crystal, space group, system, method, computed band-gap energy [eV], expt.
tungsten sulfoselenide (WSeS), "P-3m1, no. 164", "2D slab, 2 monolayers", optB88-vdW, 1.4, "WSeS (P3m1): optical gap 1.89 eV (film, 1 layer, 4 K, reflectance contrast and photoluminescence)"
CuPt-ordered GaAlAs2, R3m, "(11-20) surface, 4.0 Å film", HSE06@PBE, 2.4, -